Formula  Space group  Case  Method  Calculated band gap [eV]  measured
hexagonal GaInTe2  P63mc, no. 186  two-dimensional structure, 3L  PBEsol+D4  0.47  -
(110) orthorhombic GeSiO4 surface  C2221, no. 20  10.0 Å slab  PBE0@PBE  6.45  -
rock-salt MgSe  Fm-3m, no. 225  -  r2SCAN meta-GGA  2.48  MgSe (zincblende, F-43m): band gap = 4.0 eV
HfTiN2  Pmmn  (010) surface, 4.4 Å film  r2SCAN meta-GGA  0.00  -
h-WO3  P6/mmm, no. 191  -  r2SCAN meta-GGA  0.97  WO3 (hexagonal, P6/mmm): band gap = 2.74 eV (nanostructure, UV-vis diffuse reflectance)
tetragonal CdLi4Na2Cl8  I4/mmm, no. 139  -  GGA-PBE  4.17  -
CuAsS  -  thin film exposing the (001) face, ≈11 Å thick, As → Bi substitution at the outermost As sites  HSE06 hybrid DFT  0.00  -
(11-20) trigonal Zn2MgSe3 surface  P3m1, no. 156  6.1 Å slab  HSE06 hybrid DFT  3.20  -
CdZnNF  P3m1  (11-20) surface, 10.2 Å film  GGA-PBEsol  0.00  -
HfZrO4  P21/m  (010) surface, 7.2 Å film  HSE06@PBE  5.52  -
monoclinic ZrHfS4  C2/m, no. 12  -  HSE06@PBE  1.65  -
monoclinic Al5GaAs2P4  Pm, no. 6  -  PBE0  2.89  -